orthorhombic Ti3MoN2 (space group Imm2)
functional: r²SCAN
phonon-limited resistivity at 300 K: 88.1 μΩ cm

L12 TiPt3, pressurized to 12 GPa
functional: HISS+SOC
calculated band gap: 0.00 eV

orthorhombic In4SnPb3 (space group C222)
functional: AM05
volume: 28.1 Å³/atom

Al4P3As (space group R-3m)
functional: r²SCAN+rVV10
formation energy: -0.36 eV/atom

tetragonal TaW2Mo5 (space group I4/mmm)
functional: HSE
calculated band gap: 0.00 eV

Pt7Ni2 (space group P-31m), +2.4% biaxial strain in the (11-20) plane, other dimensions held
functional: EV93
net magnetic moment: 0.45 μB/atom

orthorhombic ScCoPtAg (space group Pmmm)
functional: optB88-vdW+SOC
net magnetic moment: 0.18 μB/atom

FeRuCuAl3 (space group I4/mmm)
functional: BEEF-vdW
formation energy: -0.43 eV/atom

TiPtCu4 (space group F-43m)
functional: r²SCAN+SOC
volume: 12.6 Å³/atom

SrAgSb (space group P-6m2)
functional: r²SCAN
volume: 29.3 Å³/atom
experiment: SrAgSb (P63/mmc): volume 27.93 Å³/atom (diffraction)

monoclinic Na3GaP2O8 (space group C2/m)
functional: SevenNet-0+D3(BJ) (machine-learned potential)
formation energy: -2.30 eV/atom

hexagonal Ti2MoAlC2 (space group P63mc)
functional: PET-OMat-S (machine-learned potential)
elastic constant C44: 134.6 GPa
Poisson's ratio (Hill average): 0.215
longitudinal speed of sound in a polycrystal: 8.027 km/s
transverse speed of sound in a polycrystal: 4.837 km/s
elastic Debye temperature: 686.4 K

rhombohedral Ta2CoAl3 (space group R-3m), under uniaxial strain of -0.5% in the [11-20] direction
functional: HSE
calculated band gap: 0.00 eV

tetragonal Ta2SbAsO10 (space group P-4)
functional: GGA-PBEsol
remark: doubtful: two programs disagree under PBEsol
static dielectric constant: 24.8

monoclinic PbZnCd2Se2Te2 (space group Cm)
functional: PET-OMAD-S (machine-learned potential)
formation energy: -0.40 eV/atom

trigonal hafnium molybdate (space group P-3m1)
functional: rVV10
remark: doubtful: it relaxed to a cell whose proportions differ from the given one's by over 8%
volume: 16.0 Å³/atom

Cd3Hg3S4Te2 (space group P3m1)
functional: Stillinger-Weber (force field)
bulk modulus: 54 GPa

cubic BaSrAgBi (space group F-43m)
functional: r²SCAN
lowest optical phonon at the zone centre (negative if imaginary): 52.66 cm⁻¹

full-Heusler Co2MnSb, pressurized to 6 GPa
functional: CHGNet 0.3.0 (machine-learned potential)
remark: without LO-TO splitting
highest zone-center phonon frequency: 153 cm-1

monoclinic CdSbO2F (space group P21/m)
functional: HSE06+D3(BJ)
remark: doubtful: the cell is unstable against strain in DFT
shear modulus (Hill average): 15.38 GPa
Young's modulus (Hill average): 42.59 GPa
Poisson's ratio (Hill average): 0.384

triclinic MgZn2SSeTe (space group P1)
functional: GGA-PBEsol
volume: 24.2 Å³/atom

cubic Be4TeO3 (space group P-43m)
functional: DFT-LDA
density of states within about 0.4 eV of the Fermi level: 0.126 states/eV per atom

cubic magnesium orthogermanate (space group Fd-3m)
functional: GGA-PBEsol
lowest optical phonon at the zone centre (negative if imaginary): 204.2 cm⁻¹
mean lattice thermal conductivity at 300 K: 31.39 W/(m K)
mean lattice thermal conductivity at 300 K with a single isotope of each element: 32.70 W/(m K)

orthorhombic ordered GaP0.2As0.6Sb0.2 (space group Imm2)
functional: DFT-LDA
lowest optical phonon at the zone centre (negative if imaginary): 47.64 cm⁻¹